HSE06 run on Br2 Cl2 Cu2 Zn1 (space group Fmm2, no. 42) finished: calculated band gap Eg = 3.05 eV
r2SCAN+rVV10 run on Ca1 S2 Sb2 Se2 (space group R3̄m, no. 166) finished: calculated band gap Eg = 0.76 eV
HSE06 run on KSnBr3 (space group R-3) finished: calculated band gap Eg = 3.74 eV
r2SCAN+rVV10 run on Ba1 Bi1 Sb1 (space group P2₁/m, no. 11) finished: calculated band gap Eg = 0.00 eV
r2SCAN+rVV10 run on Ag2 Mg1 Te2 (space group P3̄m1, no. 164) finished: calculated band gap Eg = 1.02 eV
HSE06 run on chalcopyrite LiGaSe₂ finished: calculated band gap Eg = 3.18 eV [experiment: band gap 3.4 eV (powder, optical band gap)]
HSE06 run on Au1 K2 Li1 S2 (space group Cccm, no. 66) finished: calculated band gap Eg = 3.29 eV
r2SCAN+D4 run on Ge1 Sb1 Te3 (space group R3̄, no. 148) finished: calculated band gap Eg = 0.40 eV
HSE06 run on zincblende CdTe finished: calculated band gap Eg = 1.54 eV [experiment: band gap 1.5 eV (bulk)]
r2SCAN run on Ti2WC2N (space group P63/mmc) finished: calculated band gap Eg = 0.00 eV
HSE06 run on tetragonal TiSnO3 (space group P4mm) finished: calculated band gap Eg = 2.03 eV [experiment: TiSnO3 (R-3): band gap 1.82 eV (powder, diffuse reflectance)]
HSE06 run on H4 In1 Na1 (space group I4₁/a, no. 88) finished: calculated band gap Eg = 4.47 eV
HSE06 run on As6 Mg7 Sr2 (space group P2/m, no. 10) finished: calculated band gap Eg = 1.88 eV
HSE06 run on Cs1 S3 Ta1 (space group P6₃mc, no. 186) finished: calculated band gap Eg = 1.06 eV
HSE06 run on Be4 P2 Te1 (space group I4̄m2, no. 119) finished: calculated band gap Eg = 1.38 eV
r2SCAN+rVV10 run on RbAsS2 (space group C2/c) finished: calculated band gap Eg = 2.05 eV
HSE06 run on ordered ZrBr₁.₅Cl₁.₅ (space group P6̄2m, no. 189) finished: calculated band gap Eg = 1.03 eV
r2SCAN run on La1 Rh2 Si2 (space group I4/mmm, no. 139) finished: calculated band gap Eg = 0.00 eV
r2SCAN run on Al3 O6 Sc1 (space group Cm, no. 8) finished: calculated band gap Eg = 4.77 eV
G0W0 with spin-orbit coupling run on Be1 H4 Zn1 (space group C222₁, no. 20) finished: calculated band gap Eg = 6.58 eV
r2SCAN run on Al1 Ge1 Si1 Th1 (space group Cmcm, no. 63) finished: calculated band gap Eg = 0.00 eV
HSE06 run on ordered Cs₀.₅Li₀.₅F (space group C2/c, no. 15) finished: calculated band gap Eg = 8.56 eV
G0W0 with spin-orbit coupling run on Bi2 Li1 Nb1 O6 (space group R3, no. 146) finished: calculated band gap Eg = 3.95 eV
r2SCAN run on As1 Nb1 Zr1 (space group Pnma, no. 62) finished: calculated band gap Eg = 0.00 eV